Relaxed structures from a DFT study of Pd on Pb's site in PbSe (Fm-3m)

They can include metastable forms and reference structures, such as a clean host or a free molecule. Learned potentials proposed many of the starting structures, and made any amorphous part.

A periodic cell (Pb26PdSe27), relaxed in r2SCAN+rVV10:
54
Lattice="9.2109 0 -9.2109 0 9.2109 -9.2109 9.2109 9.2109 0" pbc="T T T"
Se 9.229 9.213 -15.857
Pb 6.169 9.212 -15.371
Se 15.356 15.37 -15.371
Se 12.296 12.271 -15.346
Pb 6.152 6.132 -12.275
Se 9.198 6.154 -12.308
Pb 3.066 9.212 -12.268
Se 6.134 9.211 -12.289
Pb 9.236 9.211 -12.253
Se 12.231 9.21 -12.252
Pb 6.154 12.295 -12.273
Se 9.201 12.265 -12.3
Pb 12.275 12.3 -12.27
Se 15.339 12.268 -12.3
Se 12.268 15.369 -12.286
Pb 9.213 3.069 -12.218
Pb 9.211 15.353 -12.22
Pb 6.213 3.067 -9.215
Pb 12.229 3.064 -9.207
Se 9.213 3.201 -9.215
Pb 9.214 6.077 -9.216
Se 6.119 6.154 -9.229
Se 12.292 6.153 -9.215
Se 2.584 9.212 -9.211
Pb 6.16 9.212 -9.191
Se 9.216 9.217 -9.21
Pb 12.272 9.213 -9.229
Se 15.848 9.21 -9.241
Se 6.128 12.265 -9.225
Pb 9.222 12.349 -9.206
Se 12.294 12.267 -9.21
Se 9.207 15.21 -9.222
Pb 6.212 15.356 -9.216
Pb 12.217 15.359 -9.209
Pd 9.215 18.418 -9.217
Se 6.149 3.051 -6.156
Pb 9.224 3.063 -6.199
Pb 6.159 6.125 -6.153
Pb 12.282 6.132 -6.15
Pb 3.03 9.212 -6.189
Se 6.182 9.211 -6.188
Se 12.284 9.212 -6.152
Pb 6.16 12.302 -6.151
Pb 9.223 15.361 -6.214
Pb 3.072 3.083 -6.149
Se 3.079 6.153 -6.14
Se 9.216 6.152 -6.132
Pb 9.196 9.213 -6.149
Se 9.22 12.268 -6.131
Se 3.06 3.052 -3.071
Pb 3.064 6.126 -3.062
Se 6.122 6.151 -3.095
Pb 6.185 9.213 -3.027
Se 9.191 9.209 -2.588

A periodic cell (Pb26PdSe27, atomic moments summing to 1.6 μB), relaxed in r2SCAN+rVV10:
54
Lattice="9.2109 0 -9.2109 0 9.2109 -9.2109 9.2109 9.2109 0" pbc="T T T"
Se 9.223 9.211 -15.618
Pb 6.199 9.213 -15.393
Pb 9.246 12.267 -15.399
Se 12.285 12.282 -15.356
Se 15.36 15.359 -15.39
Pb 12.294 9.22 -15.341
Pb 12.307 15.362 -15.335
Pb 6.147 6.142 -12.283
Pb 12.285 6.141 -12.262
Se 9.187 6.155 -12.287
Se 6.128 9.205 -12.301
Pb 9.199 9.209 -12.343
Se 12.242 9.208 -12.268
Pb 6.15 12.276 -12.28
Se 9.186 12.256 -12.285
Pb 12.288 12.284 -12.258
Se 15.331 12.271 -12.309
Se 12.248 15.358 -12.278
Pb 9.218 3.05 -12.208
Pb 3.035 9.215 -12.232
Pb 9.211 15.369 -12.218
Se 9.204 2.677 -9.225
Pb 6.222 3.05 -9.212
Pb 12.242 3.057 -9.186
Pb 3.028 6.164 -9.191
Se 6.142 6.156 -9.24
Pb 9.226 6.189 -9.204
Se 12.254 6.162 -9.211
Se 2.821 9.211 -9.203
Pb 6.078 9.209 -9.234
Se 9.202 9.214 -9.224
Pb 12.376 9.216 -9.19
Se 15.569 9.207 -9.242
Se 6.143 12.256 -9.24
Pb 9.233 12.255 -9.197
Se 12.254 12.262 -9.21
Pb 6.212 15.369 -9.219
Se 9.2 15.735 -9.229
Se 6.152 3.059 -6.178
Pb 0.03 6.168 -6.19
Se 9.216 6.162 -6.174
Se 6.162 9.209 -6.184
Se 12.279 9.214 -6.154
Se 9.216 12.262 -6.174
Pb 3.1 3.074 -6.119
Se 3.073 6.148 -6.146
Pb 6.171 6.14 -6.144
Pb 9.244 9.217 -6.064
Pb 6.173 12.287 -6.14
Se 3.039 3.061 -3.066
Se 6.117 6.138 -3.1
Pb 6.142 9.206 -3.075
Se 9.181 9.207 -2.848
Pd 9.211 9.206 -0.012

A periodic cell (Pb26PdSe27, charge +2), relaxed in r2SCAN+rVV10:
54
Lattice="9.2109 0 -9.2109 0 9.2109 -9.2109 9.2109 9.2109 0" pbc="T T T"
Pb 12.293 12.3 -18.371
Se 9.244 9.202 -15.816
Se 12.278 12.274 -15.354
Se 15.37 15.36 -15.413
Pb 9.261 6.165 -15.304
Pb 6.178 9.215 -15.32
Pb 12.332 9.226 -15.308
Pb 9.268 12.298 -15.341
Pb 15.395 12.313 -15.315
Pb 12.339 15.355 -15.3
Pb 6.154 6.141 -12.264
Se 9.157 6.163 -12.259
Se 6.102 9.196 -12.306
Pb 15.35 9.218 -12.276
Pb 9.251 9.256 -12.26
Se 9.165 12.24 -12.269
Se 15.31 12.248 -12.317
Pb 6.154 12.293 -12.265
Se 12.212 15.359 -12.264
Pb 9.233 3.086 -12.2
Pb 3.098 9.215 -12.249
Se 12.193 9.197 -12.246
Pb 12.316 12.314 -12.243
Pb 9.232 15.363 -12.242
Se 6.161 6.158 -9.258
Se 15.754 9.187 -9.264
Se 6.151 12.234 -9.252
Se 9.199 2.563 -9.222
Pb 6.222 3.082 -9.188
Pb 3.111 6.158 -9.165
Se 12.226 6.176 -9.206
Pb 9.257 6.332 -9.163
Se 2.624 9.2 -9.186
Pb 12.405 9.249 -9.18
Pb 6.152 9.252 -9.172
Se 9.241 9.297 -9.185
Se 12.228 12.253 -9.204
Pb 9.256 12.459 -9.166
Pb 6.182 15.36 -9.19
Se 9.192 15.746 -9.228
Se 6.154 3.033 -6.196
Se 9.216 6.18 -6.194
Se 6.187 9.197 -6.214
Se 12.252 9.216 -6.18
Se 9.217 12.259 -6.193
Pb 3.13 3.095 -6.087
Pb 6.181 6.119 -6.112
Se 3.063 6.157 -6.147
Pb 9.242 9.253 -6.016
Se 3.01 3.033 -3.058
Se 6.093 6.139 -3.111
Pb 3.095 6.121 -3.035
Se 9.15 9.189 -2.675
Pd 9.198 9.19 -0.018

A periodic cell (Pb26PdSe27, charge -2), relaxed in r2SCAN+rVV10:
54
Lattice="9.2109 0 -9.2109 0 9.2109 -9.2109 9.2109 9.2109 0" pbc="T T T"
Pb 12.177 9.201 -15.36
Pb 18.34 15.365 -15.422
Se 12.297 12.292 -15.299
Se 15.36 15.334 -15.275
Se 9.205 9.196 -15.244
Pb 12.212 6.155 -12.312
Pb 9.168 9.19 -12.288
Se 12.334 9.224 -12.271
Pb 12.227 12.267 -12.309
Pb 15.293 15.362 -12.296
Se 9.252 6.131 -12.204
Se 6.181 9.219 -12.236
Pb 15.333 9.213 -12.239
Se 9.26 12.306 -12.227
Se 15.393 12.302 -12.219
Se 12.324 15.353 -12.232
Pb 12.154 15.336 -9.251
Pb 9.146 6.104 -9.237
Se 12.318 6.13 -9.162
Pb 15.322 6.168 -9.241
Pb 6.17 9.186 -9.231
Pb 12.304 9.179 -9.189
Se 15.318 9.189 -9.156
Pb 15.327 12.198 -9.238
Pb 9.163 12.294 -9.213
Se 12.331 12.288 -9.169
Se 9.181 3.049 -9.107
Se 6.17 6.102 -9.143
Se 3.155 9.134 -9.099
Se 9.181 9.134 -9.086
Se 6.189 12.285 -9.147
Se 9.225 15.268 -9.139
Pb 9.142 2.989 -6.176
Pb 6.077 6.144 -6.185
Pb 12.188 6.134 -6.192
Pb 15.337 9.187 -6.195
Pb 6.079 12.231 -6.181
Pb 12.201 12.254 -6.195
Se 6.149 3.079 -6.072
Se 3.093 6.133 -6.085
Se 6.125 9.205 -6.056
Pb 9.193 9.189 -6.125
Se 12.301 9.209 -6.12
Se 9.226 12.294 -6.074
Se 9.231 6.106 -6.045
Se 3.16 3.126 -3.075
Pb 6.116 3.053 -3.097
Pb 2.93 0.031 -2.955
Se 6.181 6.137 -3.002
Pb 9.152 6.154 -3.038
Se 9.158 9.179 -3.038
Pb 9.177 12.192 -3.019
Pd 0.998 0.844 -0.863
Pb 2.938 2.96 -0.073

A periodic cell (Pb26PdSe27, charge -1, atomic moments summing to 0.8 μB), relaxed in r2SCAN+rVV10:
54
Lattice="9.2109 0 -9.2109 0 9.2109 -9.2109 9.2109 9.2109 0" pbc="T T T"
Pb 12.208 9.21 -15.356
Pb 15.378 18.394 -15.391
Se 9.229 9.165 -15.259
Pb 9.18 12.179 -15.329
Se 12.332 12.285 -15.284
Se 15.379 15.33 -15.278
Pb 12.236 6.164 -12.313
Pb 9.174 9.159 -12.299
Se 12.329 9.226 -12.277
Pb 18.393 12.248 -12.269
Pb 12.254 12.278 -12.294
Pb 9.156 15.269 -12.253
Pb 15.301 15.347 -12.287
Se 9.264 6.083 -12.196
Se 6.162 9.201 -12.228
Pb 15.333 9.198 -12.233
Se 9.282 12.22 -12.202
Se 15.418 12.268 -12.2
Se 12.325 15.361 -12.222
Pb 12.246 3.096 -9.251
Pb 9.138 6.137 -9.226
Se 12.311 6.167 -9.155
Pb 15.328 6.181 -9.234
Pb 6.106 9.197 -9.218
Pb 12.305 9.222 -9.181
Se 15.281 9.204 -9.162
Se 2.876 9.269 -9.181
Pb 15.334 12.225 -9.217
Pb 9.169 12.302 -9.203
Se 12.34 12.33 -9.163
Pb 12.135 15.382 -9.237
Se 6.146 6.114 -9.137
Se 9.086 9.115 -9.128
Se 6.181 12.277 -9.127
Se 9.213 15.248 -9.139
Se 9.277 3.061 -9.034
Pb 6.094 6.136 -6.172
Pb 12.208 6.139 -6.17
Pb 9.202 9.163 -6.165
Pb 6.104 12.238 -6.159
Pb 12.239 12.272 -6.19
Pb 9.157 15.352 -6.205
Se 6.183 3.055 -6.064
Se 3.107 6.14 -6.081
Se 9.242 6.076 -6.052
Se 6.138 9.194 -6.068
Se 12.306 9.212 -6.118
Se 9.259 12.252 -6.066
Se 3.155 3.119 -3.054
Pb 6.117 3.051 -3.093
Se 9.201 9.017 -3.103
Pb 3.01 0.037 -3.027
Se 6.176 6.123 -2.998
Pd 0.668 0.927 -1

A periodic cell (Pb26PdSe27, charge +1, atomic moments summing to 0.8 μB), relaxed in r2SCAN+rVV10:
54
Lattice="9.2109 0 -9.2109 0 9.2109 -9.2109 9.2109 9.2109 0" pbc="T T T"
Pb 12.311 12.29 -18.353
Se 9.233 9.206 -15.867
Pb 6.228 9.219 -15.373
Se 12.258 12.281 -15.368
Se 15.351 15.353 -15.418
Pb 9.285 6.188 -15.307
Pb 12.329 9.23 -15.299
Pb 9.292 12.278 -15.346
Pb 12.363 15.369 -15.285
Se 9.16 6.156 -12.281
Se 6.099 9.199 -12.318
Se 12.204 9.202 -12.267
Pb 15.359 9.222 -12.278
Se 9.165 12.24 -12.3
Se 15.305 12.258 -12.331
Se 12.215 15.353 -12.285
Pb 9.253 3.072 -12.158
Pb 12.327 6.144 -12.221
Pb 6.182 6.151 -12.246
Pb 3.102 9.22 -12.228
Pb 9.234 9.252 -12.199
Pb 6.181 12.291 -12.245
Pb 12.335 12.303 -12.225
Pb 9.253 15.38 -12.189
Se 6.132 6.143 -9.262
Se 15.386 9.199 -9.256
Se 6.116 12.255 -9.259
Se 9.192 2.53 -9.232
Pb 6.254 3.048 -9.178
Se 12.213 6.161 -9.224
Se 2.932 9.208 -9.212
Pb 6.027 9.237 -9.212
Pb 12.418 9.237 -9.159
Se 9.17 9.299 -9.184
Se 12.226 12.266 -9.224
Pb 6.215 15.386 -9.178
Se 9.179 15.805 -9.242
Pd 9.228 18.399 -9.247
Pb 3.127 6.172 -9.145
Pb 9.268 6.341 -9.141
Pb 9.281 12.374 -9.14
Se 6.14 3.043 -6.203
Se 3.045 6.147 -6.158
Se 9.194 6.17 -6.195
Se 6.151 9.2 -6.207
Se 12.249 9.213 -6.17
Se 9.198 12.261 -6.189
Pb 3.154 3.087 -6.074
Pb 6.199 6.141 -6.101
Pb 6.199 12.301 -6.1
Pb 9.259 9.243 -6.02
Se 3.007 3.047 -3.077
Se 6.09 6.137 -3.119
Se 9.156 9.191 -2.689

A periodic cell (Pb26PdSe27, charge -1, atomic moments summing to 0.8 μB), relaxed in r2SCAN+rVV10:
54
Lattice="9.2109 0 -9.2109 0 9.2109 -9.2109 9.2109 9.2109 0" pbc="T T T"
Pb 12.27 12.243 -18.393
Pb 6.233 9.217 -15.4
Pb 12.254 9.231 -15.392
Pb 9.239 12.269 -15.355
Pb 9.219 6.216 -15.3
Se 9.219 9.253 -15.278
Se 12.283 12.311 -15.348
Pb 12.29 15.384 -15.324
Se 15.334 15.361 -15.329
Pb 6.137 6.171 -12.25
Pb 12.275 6.175 -12.252
Se 6.123 9.233 -12.278
Se 12.292 9.243 -12.282
Pb 15.347 9.21 -12.268
Pb 9.189 9.274 -12.326
Se 15.326 12.313 -12.272
Se 9.185 12.383 -12.251
Se 12.234 15.391 -12.271
Pb 9.223 3.174 -12.196
Se 9.176 6.251 -12.211
Pb 6.152 12.283 -12.248
Pb 12.295 12.295 -12.236
Pb 6.248 3.026 -9.186
Se 9.223 3.171 -9.18
Se 6.113 6.116 -9.195
Pb 9.201 6.092 -9.16
Pb 3.038 6.171 -9.191
Se 12.272 6.152 -9.203
Se 3.133 9.214 -9.209
Pb 6.081 9.201 -9.221
Pb 12.306 9.22 -9.19
Se 15.638 9.175 -9.226
Se 9.351 9.28 -9.18
Se 6.133 12.285 -9.2
Pb 9.245 12.257 -9.172
Se 12.291 12.316 -9.205
Pb 6.161 15.343 -9.192
Se 9.192 15.36 -9.047
Pb 9.233 9.251 -6.189
Pb 3.089 3.075 -6.122
Se 6.136 3.086 -6.129
Se 3.069 6.166 -6.133
Pb 6.145 6.159 -6.125
Se 9.203 6.175 -6.103
Se 6.126 9.225 -6.108
Se 12.306 9.232 -6.118
Pb 6.183 12.282 -6.112
Se 9.21 12.332 -6.111
Se 3.056 3.114 -3.066
Se 6.084 6.132 -3.082
Se 9.21 9.454 -3.117
Pb 3.034 0.025 -3.032
Pb 9.18 6.188 -3.042
Pd 8.649 8.256 -1.033

A periodic cell (Pb26PdSe27, charge +2), relaxed in HSE06 with forces of up to 0.11 eV/Å left:
54
Lattice="9.2109 0 -9.2109 0 9.2109 -9.2109 9.2109 9.2109 0" pbc="T T T"
Pb 12.297 12.298 -18.371
Se 9.235 9.2 -15.863
Se 12.275 12.275 -15.358
Se 15.365 15.366 -15.414
Pb 9.261 6.166 -15.306
Pb 6.171 9.216 -15.316
Pb 12.328 9.227 -15.31
Pb 9.267 12.297 -15.337
Pb 15.394 12.322 -15.308
Pb 12.341 15.361 -15.298
Pb 6.166 6.147 -12.253
Se 9.159 6.162 -12.261
Pb 3.104 9.216 -12.253
Se 6.098 9.198 -12.31
Pb 15.359 9.218 -12.272
Se 9.167 12.234 -12.268
Se 15.309 12.248 -12.318
Pb 6.164 12.293 -12.257
Se 12.213 15.365 -12.269
Pb 9.238 3.083 -12.196
Se 12.191 9.203 -12.245
Pb 9.254 9.25 -12.245
Pb 12.324 12.322 -12.244
Pb 9.242 15.366 -12.231
Se 6.159 6.159 -9.256
Se 15.799 9.184 -9.263
Se 9.197 2.504 -9.224
Pb 6.226 3.08 -9.183
Pb 3.111 6.162 -9.166
Se 12.216 6.18 -9.21
Pb 9.261 6.348 -9.159
Se 2.574 9.198 -9.192
Pb 6.17 9.247 -9.171
Pb 12.373 9.247 -9.182
Se 9.236 9.285 -9.19
Se 6.152 12.231 -9.249
Se 12.219 12.251 -9.21
Pb 9.26 12.433 -9.162
Pb 6.193 15.364 -9.18
Se 9.19 15.795 -9.231
Se 6.151 3.03 -6.197
Se 3.059 6.157 -6.151
Se 9.21 6.184 -6.202
Se 6.187 9.203 -6.218
Se 12.253 9.218 -6.178
Se 9.212 12.255 -6.201
Pb 3.13 3.095 -6.088
Pb 6.183 6.123 -6.104
Pb 9.239 9.249 -6.044
Se 3.009 3.031 -3.062
Se 6.093 6.138 -3.111
Pb 3.105 6.124 -3.032
Se 9.151 9.186 -2.633
Pd 9.193 9.189 -0.022

A periodic cell (Pb26PdSe27, charge +1, net moment 1 μB), relaxed in HSE06:
54
Lattice="9.2109 0 -9.2109 0 9.2109 -9.2109 9.2109 9.2109 0" pbc="T T T"
Pb 12.319 12.285 -18.355
Pb 15.427 15.395 -18.382
Se 9.232 9.204 -15.912
Pb 6.222 9.22 -15.374
Se 12.253 12.28 -15.373
Se 15.347 15.358 -15.418
Pb 9.285 6.189 -15.313
Pb 12.333 9.23 -15.302
Pb 9.291 12.276 -15.343
Pb 15.408 12.303 -15.305
Pb 12.363 15.37 -15.286
Se 9.162 6.155 -12.284
Se 6.099 9.199 -12.321
Se 12.206 9.204 -12.27
Pb 15.366 9.222 -12.266
Se 9.167 12.237 -12.295
Se 15.306 12.256 -12.33
Se 12.214 15.357 -12.287
Pb 9.258 3.068 -12.155
Pb 12.334 6.146 -12.223
Pb 6.191 6.152 -12.236
Pb 3.112 9.222 -12.225
Pb 9.241 9.248 -12.19
Pb 6.189 12.291 -12.236
Pb 12.342 12.306 -12.227
Pb 9.259 15.388 -12.178
Se 6.131 6.14 -9.26
Se 15.375 9.204 -9.252
Se 6.119 12.256 -9.257
Pd 9.231 18.397 -9.25
Se 9.186 2.483 -9.239
Pb 6.249 3.043 -9.174
Se 12.207 6.161 -9.228
Se 2.923 9.211 -9.21
Pb 6.033 9.236 -9.206
Pb 12.407 9.237 -9.162
Se 9.165 9.286 -9.189
Se 12.216 12.268 -9.227
Se 9.175 15.849 -9.242
Pb 3.13 6.179 -9.147
Pb 9.272 6.347 -9.138
Pb 9.283 12.345 -9.14
Se 6.138 3.041 -6.206
Se 3.04 6.147 -6.164
Se 9.19 6.176 -6.201
Se 6.148 9.202 -6.203
Se 12.242 9.214 -6.173
Se 9.194 12.259 -6.199
Pb 3.154 3.088 -6.074
Pb 6.2 6.146 -6.095
Pb 9.259 9.242 -6.037
Se 3.006 3.046 -3.079
Se 6.092 6.138 -3.119
Se 9.161 9.196 -2.65

A periodic cell (Pb26PdSe27), relaxed in HSE06:
54
Lattice="9.2109 0 -9.2109 0 9.2109 -9.2109 9.2109 9.2109 0" pbc="T T T"
Se 9.227 9.212 -15.891
Pb 6.162 9.213 -15.365
Se 12.29 12.271 -15.352
Se 15.357 15.371 -15.371
Pb 6.156 6.135 -12.272
Se 9.199 6.154 -12.313
Pb 3.066 9.213 -12.271
Se 6.13 9.209 -12.291
Pb 6.158 12.292 -12.27
Se 9.203 12.267 -12.307
Pb 12.276 12.298 -12.27
Se 15.34 12.267 -12.297
Se 12.267 15.37 -12.285
Pb 9.217 3.075 -12.208
Pb 9.242 9.212 -12.227
Se 12.229 9.21 -12.249
Pb 9.215 15.349 -12.212
Pb 6.223 3.075 -9.212
Pb 12.22 3.072 -9.208
Se 9.212 3.229 -9.215
Pb 9.215 6.083 -9.214
Se 6.115 6.155 -9.229
Se 12.295 6.152 -9.216
Se 2.555 9.212 -9.209
Pb 6.184 9.212 -9.187
Se 9.215 9.212 -9.211
Pb 12.248 9.213 -9.233
Se 15.873 9.209 -9.231
Se 6.121 12.267 -9.225
Pb 9.222 12.34 -9.206
Se 12.298 12.267 -9.213
Se 9.206 15.188 -9.221
Pb 6.219 15.349 -9.213
Pb 12.21 15.351 -9.21
Se 6.149 3.051 -6.157
Pb 9.223 3.071 -6.208
Pb 6.16 6.128 -6.151
Pb 12.279 6.133 -6.152
Pb 3.027 9.212 -6.191
Se 6.185 9.21 -6.193
Pb 9.192 9.213 -6.174
Se 12.285 9.211 -6.152
Pb 6.161 12.298 -6.151
Pb 12.28 12.29 -6.151
Pb 9.221 15.352 -6.22
Se 3.074 6.154 -6.145
Se 9.214 6.152 -6.13
Se 9.218 12.268 -6.127
Se 3.06 3.05 -3.071
Pb 3.065 6.128 -3.06
Se 6.126 6.152 -3.09
Pb 6.198 9.213 -3.02
Se 9.195 9.209 -2.564
Pd 9.213 9.209 -0.013

A periodic cell (Pb26PdSe27, charge -1, net moment 1 μB), relaxed in HSE06:
54
Lattice="9.2109 0 -9.2109 0 9.2109 -9.2109 9.2109 9.2109 0" pbc="T T T"
Pb 12.205 9.213 -15.366
Pb 15.368 18.395 -15.393
Pb 9.17 12.191 -15.34
Se 12.329 12.286 -15.28
Se 15.386 15.33 -15.274
Se 9.224 9.165 -15.225
Pb 12.234 6.156 -12.314
Pb 9.174 9.164 -12.302
Se 12.341 9.219 -12.289
Pb 12.242 12.264 -12.291
Pb 9.155 15.284 -12.268
Pb 15.301 15.346 -12.29
Se 9.263 6.061 -12.197
Se 6.155 9.195 -12.232
Pb 15.34 9.196 -12.249
Se 9.283 12.214 -12.185
Se 15.42 12.268 -12.195
Se 12.33 15.354 -12.222
Pb 12.245 3.097 -9.247
Pb 9.143 6.157 -9.231
Se 12.318 6.162 -9.152
Pb 15.326 6.18 -9.231
Pb 6.133 9.206 -9.223
Pb 12.321 9.221 -9.187
Se 15.258 9.207 -9.164
Se 2.86 9.286 -9.204
Pb 15.339 12.24 -9.22
Pb 9.166 12.312 -9.208
Se 12.345 12.333 -9.151
Pb 12.139 15.393 -9.243
Se 6.16 6.117 -9.134
Se 9.101 9.122 -9.133
Se 6.18 12.283 -9.123
Se 9.218 15.217 -9.142
Se 9.292 3.059 -9.034
Pb 6.091 6.141 -6.176
Pb 12.207 6.143 -6.174
Pb 9.198 9.169 -6.173
Pb 6.097 12.238 -6.159
Pb 12.233 12.27 -6.184
Pb 9.153 15.355 -6.208
Se 6.18 3.057 -6.061
Se 3.108 6.14 -6.082
Se 9.243 6.079 -6.058
Se 6.14 9.193 -6.068
Se 12.31 9.213 -6.116
Se 9.257 12.26 -6.053
Pb 6.103 3.046 -3.095
Se 9.232 9.03 -3.099
Pb 9.179 12.256 -3.082
Pb 3.024 0.019 -3.042
Se 3.15 3.105 -3.037
Se 6.179 6.119 -2.99
Pd 0.607 0.891 -0.938

A periodic cell (Pb26PdSe27, charge -2), relaxed in HSE06:
54
Lattice="9.2109 0 -9.2109 0 9.2109 -9.2109 9.2109 9.2109 0" pbc="T T T"
Pb 12.185 9.199 -15.358
Pb 18.341 15.36 -15.421
Se 12.298 12.289 -15.295
Se 15.368 15.333 -15.273
Se 9.205 9.194 -15.218
Pb 12.205 6.153 -12.305
Pb 9.162 9.186 -12.293
Se 12.339 9.224 -12.275
Pb 12.217 12.261 -12.305
Pb 15.294 15.364 -12.297
Se 9.256 6.123 -12.205
Se 6.18 9.215 -12.236
Pb 15.329 9.211 -12.247
Se 9.259 12.305 -12.224
Se 15.396 12.298 -12.213
Se 12.324 15.352 -12.224
Pb 9.151 6.121 -9.243
Se 12.321 6.124 -9.157
Pb 15.316 6.163 -9.241
Pb 6.181 9.193 -9.241
Pb 12.305 9.176 -9.183
Se 15.282 9.188 -9.154
Pb 15.323 12.202 -9.238
Pb 9.157 12.302 -9.212
Se 12.328 12.29 -9.163
Pb 12.155 15.334 -9.249
Se 9.196 3.066 -9.121
Se 6.175 6.105 -9.138
Se 9.187 9.149 -9.102
Se 3.155 9.15 -9.11
Se 6.189 12.29 -9.143
Se 9.227 15.243 -9.135
Pb 9.142 2.994 -6.179
Pb 6.077 6.144 -6.187
Pb 12.188 6.135 -6.196
Pb 15.332 9.185 -6.193
Pb 6.079 12.23 -6.186
Pb 12.202 12.249 -6.193
Se 6.155 3.08 -6.069
Se 3.096 6.132 -6.081
Se 6.126 9.203 -6.052
Pb 9.198 9.193 -6.145
Se 12.303 9.208 -6.112
Se 9.229 12.297 -6.072
Se 9.232 6.106 -6.048
Pb 6.109 3.044 -3.093
Se 3.15 3.117 -3.058
Se 9.166 9.191 -3.053
Se 6.182 6.134 -2.998
Pb 9.15 6.149 -3.045
Pb 9.172 12.189 -3.021
Pb 2.922 0.027 -2.95
Pd 1.011 0.858 -0.885
Pb 2.931 2.955 -0.067

A periodic cell (Pb26PdSe27, net moment 2 μB), relaxed in HSE06:
54
Lattice="9.2109 0 -9.2109 0 9.2109 -9.2109 9.2109 9.2109 0" pbc="T T T"
Pb 12.254 12.27 -18.398
Se 9.238 9.212 -15.617
Pb 6.2 9.212 -15.39
Pb 9.242 12.268 -15.388
Se 12.278 12.278 -15.358
Se 15.358 15.355 -15.384
Pb 12.303 15.364 -15.341
Pb 6.155 6.142 -12.274
Pb 12.281 6.147 -12.259
Se 9.185 6.153 -12.283
Se 6.124 9.203 -12.298
Pb 9.205 9.213 -12.342
Se 12.252 9.21 -12.28
Pb 6.163 12.274 -12.269
Se 9.189 12.26 -12.285
Pb 12.286 12.282 -12.254
Se 15.326 12.27 -12.31
Se 12.254 15.357 -12.283
Pb 9.218 3.052 -12.212
Pb 3.04 9.211 -12.231
Pb 9.219 15.365 -12.221
Se 15.569 9.204 -9.253
Se 9.206 2.68 -9.224
Pb 6.218 3.054 -9.21
Pb 3.038 6.164 -9.192
Se 6.147 6.155 -9.244
Pb 9.227 6.182 -9.202
Se 12.245 6.159 -9.216
Se 2.816 9.213 -9.199
Pb 6.08 9.212 -9.22
Se 9.202 9.213 -9.226
Pb 12.375 9.215 -9.194
Se 6.144 12.258 -9.242
Pb 9.23 12.263 -9.198
Se 12.246 12.263 -9.215
Pb 6.209 15.362 -9.21
Se 9.199 15.732 -9.229
Se 6.145 3.061 -6.174
Pb 0.028 6.165 -6.183
Se 9.213 6.158 -6.182
Se 6.149 9.209 -6.173
Se 12.269 9.214 -6.154
Se 9.216 12.265 -6.181
Pb 3.095 3.073 -6.128
Se 3.066 6.147 -6.148
Pb 6.172 6.15 -6.149
Pb 3.096 9.216 -6.129
Pb 9.23 9.216 -6.064
Pb 6.177 12.277 -6.144
Se 3.042 3.059 -3.072
Se 6.117 6.142 -3.098
Pb 6.143 9.211 -3.084
Se 9.179 9.204 -2.849
Pd 9.213 9.208 -0.008

A periodic cell (Pb26PdSe27, charge +2), relaxed in DD-RSH-CAM:
54
Lattice="9.2109 0 -9.2109 0 9.2109 -9.2109 9.2109 9.2109 0" pbc="T T T"
Pb 12.289 12.299 -18.371
Se 9.247 9.204 -15.849
Se 12.278 12.277 -15.355
Se 15.37 15.369 -15.415
Pb 9.261 6.165 -15.313
Pb 6.178 9.218 -15.32
Pb 12.332 9.23 -15.306
Pb 9.267 12.298 -15.344
Pb 15.395 12.317 -15.311
Pb 12.338 15.359 -15.3
Pb 6.163 6.145 -12.256
Se 9.159 6.166 -12.265
Se 6.104 9.196 -12.302
Pb 15.351 9.219 -12.279
Pb 9.249 9.25 -12.262
Se 9.168 12.235 -12.27
Se 15.311 12.249 -12.317
Pb 6.161 12.292 -12.258
Se 12.212 15.369 -12.264
Pb 9.234 3.085 -12.19
Pb 3.098 9.219 -12.248
Se 12.189 9.199 -12.24
Pb 12.32 12.317 -12.243
Pb 9.234 15.364 -12.23
Se 6.155 6.163 -9.255
Se 15.786 9.187 -9.269
Se 9.201 2.508 -9.221
Pb 6.232 3.083 -9.187
Pb 3.103 6.159 -9.165
Se 12.222 6.183 -9.207
Pb 9.257 6.346 -9.163
Se 2.595 9.202 -9.18
Pb 6.151 9.246 -9.174
Pb 12.39 9.248 -9.186
Se 9.234 9.281 -9.193
Se 6.149 12.23 -9.248
Se 12.226 12.25 -9.206
Pb 9.255 12.439 -9.167
Pb 6.195 15.36 -9.187
Se 9.192 15.776 -9.229
Se 6.154 3.027 -6.197
Se 9.214 6.186 -6.197
Se 6.193 9.199 -6.219
Se 12.25 9.218 -6.183
Se 9.216 12.255 -6.194
Pb 3.128 3.096 -6.09
Pb 6.182 6.12 -6.106
Se 3.062 6.161 -6.15
Pb 9.236 9.251 -6.031
Se 3.009 3.028 -3.059
Se 6.094 6.141 -3.11
Pb 3.101 6.121 -3.034
Se 9.145 9.191 -2.641
Pd 9.198 9.183 -0.018
